DFT results

r2SCAN meta-GGA gives NpAsTe [P4/nmm, no. 129] (uniaxial strain ∥ [001]: +3%) an average volume per atom of 26.0 Å3/atom.
r2SCAN meta-GGA gives V<sub>2</sub>Ta<sub>3</sub>Nb<sub>2</sub>C<sub>7</sub> [R3m, no. 160] an average volume per atom of 10.6 Å3/atom.
r2SCAN meta-GGA predicts that ordered TaPtSi<sub>0.5</sub>Ge<sub>0.5</sub> [Pm, no. 6] has an average volume per atom of 15.8 Å3/atom.
r2SCAN meta-GGA predicts that TaNbW<sub>2</sub>C<sub>3</sub> [R3m, no. 160] has an average volume per atom of 11.8 Å3/atom.
PET-OMat-S+D3(BJ) (machine-learned potential) gives TaMnCoAl [F-43m, no. 216] (biaxially strained by +1.6% in the (110) plane) an average volume per atom of 13.0 Å3/atom.
DFT-LDA predicts that selenium (Se) [P3<sub>1</sub>21, no. 152] has an average volume per atom of 22.9 Å3/atom. Experiment gives it a volume of 27.10 Å³/atom (diffraction).
DFT-LDA gives Li<sub>3</sub>LaAs<sub>2</sub> [P-3m1, no. 164] an average volume per atom of 18.0 Å3/atom.
PBEsol+U predicts that Cu6PbWTe8 [F-43m] has an average volume per atom of 27.0 Å3/atom.
DFT (PBEsol) gives CoCuInSb [P2/m] (+0.8% uniaxial strain along [010]) an average volume per atom of 17.3 Å3/atom.
r2SCAN meta-GGA predicts that dicobalt boride (Co<sub>2</sub>B) [I4/mcm, no. 140] has an average volume per atom of 8.6 Å3/atom. When it is measured, the volume is 8.85 Å³/atom (diffraction).
PET-OMAD-S (machine-learned potential) gives aluminum antimonide (AlSb) [R-3m, no. 166] (pressure: 2 GPa) an average volume per atom of 21.5 Å3/atom. Experimentally, AlSb (F-43m) at ambient pressure has a volume of 28.86 Å³/atom (diffraction).
optPBE-vdW predicts that cadmium germanium nitride (CdGeN<sub>2</sub>) [R-3m, no. 166] has an average volume per atom of 17.0 Å3/atom.
MS2 gives β1-trinickel silicide (biaxially strained by +1% in the (110) plane) an average volume per atom of 10.4 Å3/atom.
HSE06 hybrid DFT predicts that ScPt<sub>5</sub>As [P4/mmm, no. 123] has an average volume per atom of 16.1 Å3/atom.
DFT (PBEsol) predicts that MgYPd<sub>4</sub>SnPb [C2/m, no. 12] (pressure: 10 GPa) has an average volume per atom of 16.9 Å3/atom.
DFT (PBEsol) predicts that NaAgBaFeV<sub>2</sub>O<sub>8</sub> [P3m1, no. 156] has an average volume per atom of 12.6 Å3/atom.
DFT (PBEsol) predicts that CrWB<sub>8</sub> [Pmn2<sub>1</sub>, no. 31] (pressure: 8 GPa) has an average volume per atom of 7.7 Å3/atom.
MACE-MPA-0 (machine-learned potential) predicts that TiIr<sub>4</sub>Cu [F-43m, no. 216] has an average volume per atom of 15.7 Å3/atom.
MACE-MPA-0 (machine-learned potential) predicts that MgSn<sub>2</sub>Se<sub>3</sub> [C2/c, no. 15] has an average volume per atom of 25.8 Å3/atom.
SevenNet-l3i5 (machine-learned potential) predicts that La<sub>2</sub>Y<sub>3</sub>LuO<sub>9</sub> [P3m1, no. 156] (biaxially strained by +1.6% in the (10-10) plane) has an average volume per atom of 14.8 Å3/atom.
AM05 predicts that LaAlSe<sub>2</sub> [Cm, no. 8] has an average volume per atom of 24.1 Å3/atom.
PET-OMat-S (machine-learned potential) predicts that ordered ZrCuGe<sub>0.5</sub>Si<sub>0.5</sub>Sb [P-4m2, no. 115] has an average volume per atom of 18.6 Å3/atom.
HSE06+D3 gives C10H6Se2 [P-1] (at 0.5 GPa) an average volume per atom of 11.7 Å3/atom. In experiments on C10H6Se2 (P-1) at ambient pressure, the volume is 12.25 Å³/atom (298 K, diffraction).
HSE06 hybrid DFT gives indium oxide (In<sub>2</sub>O<sub>3</sub>) [Pnma, no. 62] an average volume per atom of 12.1 Å3/atom. As measured, In2O3 (R-3c) has a volume of 12.61 Å³/atom (diffraction).
DFT (PBEsol) gives Pd<sub>10</sub>Au<sub>2</sub>In<sub>3</sub>Bi [Pmmm, no. 47] an average volume per atom of 16.2 Å3/atom.
EDIP (force field) predicts that 36H-SiC [P3m1] (+3% uniaxial strain along [0001]) has an average volume per atom of 10.6 Å3/atom. Experiment gives unstrained SiC (P3m1) a volume of 10.33 Å³/atom (diffraction).
r2SCAN meta-GGA gives Hg<sub>3</sub>WN<sub>4</sub> [I-42m, no. 121] (uniaxial strain ∥ [001]: -1%) an average volume per atom of 16.1 Å3/atom.
HSE06 hybrid DFT gives TiRhPtCu [Pmmm, no. 47] (pressure: 4.5 GPa) an average volume per atom of 13.5 Å3/atom.
PET-OMat-S (machine-learned potential) gives GeSi<sub>4</sub>C [Imm2, no. 44] an average volume per atom of 17.1 Å3/atom.
DFT-LDA gives CuSiSbS [R3m, no. 160] an average volume per atom of 20.7 Å3/atom.
r2SCAN meta-GGA gives hexagonal strontium nickelate an average volume per atom of 11.9 Å3/atom.
r2SCAN meta-GGA predicts that Hf<sub>2</sub>V<sub>2</sub>C<sub>3</sub> [C2/m, no. 12] has an average volume per atom of 12.0 Å3/atom.